LaSF (P4/nmm): theory against experiment

Band gap: lab: 3.0 eV (optical gap, tetragonal, PbFCl type, diffuse reflectance); 2.71 eV (powder, diffuse reflectance); 2.8 eV (optical absorption edge) | calculated: GW (G₀W₀@r2SCAN) 3.06 eV; B3PW91 2.82 eV; DFT-HSE06 2.39 eV; BLYP 1.50 eV; DFT-r2SCAN 1.87 eV; DFT-PBEsol 1.28 eV; PBEsol+D3(BJ) 1.22 eV; r2SCAN+SOC 1.75 eV; DFT (LDA) 1.25 eV; LDA (VWN) 1.25 eV; mBJ 2.41 eV; M08-HX 4.34 eV; GW (G₀W₀@HSE06) 3.02 eV; revPBE 1.46 eV
Density: lab: 5.581 g/cm³ (tetragonal PbFCl type, X-ray density); 5.54 g/cm³ (tetragonal PbFCl type, 298 K, directly measured, not X-ray) | calculated: r2SCAN+D4 5.55 g/cm³; DFT-HSE06 5.549 g/cm³; DFT-PBEsol 5.711 g/cm³; r2SCAN+rVV10 5.57 g/cm³; DFT-PBE 5.46 g/cm³; DFT-r2SCAN 5.51 g/cm³
Lattice constant c: lab: 6.99 Å (PbClF type) | calculated: DFT-HSE06 6.981 Å; DFT-r2SCAN 6.965 Å; DFT-PBEsol 6.899 Å
Lattice constant a: lab: 4.044 Å (diffraction); 4.042 Å (powder X-ray diffraction); 4.04 Å (PbFCl type, X-ray powder diffraction); 4.02 Å (PbClF type) | calculated: DFT-r2SCAN 4.049 Å; DFT-PBEsol 4.001 Å; DFT-HSE06 4.036 Å
Volume: lab: 19.09 Å³/atom (diffraction) | calculated: SevenNet-0 (machine-learned potential) 19.23 Å³/atom; PET-MAD-S 1.6 (machine-learned potential) 19.12 Å³/atom; SevenNet-l3i5 (machine-learned potential) 19.24 Å³/atom; DFT-HSE06 18.95 Å³/atom; r2SCAN+D4 18.94 Å³/atom; DFT-PBE 19.27 Å³/atom; AM05 18.66 Å³/atom; SOGGA 18.22 Å³/atom; DFT-r2SCAN 19.1 Å³/atom; PET-OMAD-S (machine-learned potential) 18.93 Å³/atom; CHGNet 0.3.0 (machine-learned potential) 19.18 Å³/atom; optB88-vdW 19.32 Å³/atom; DFT (LDA) 18.15 Å³/atom; DFT-PBEsol 18.41 Å³/atom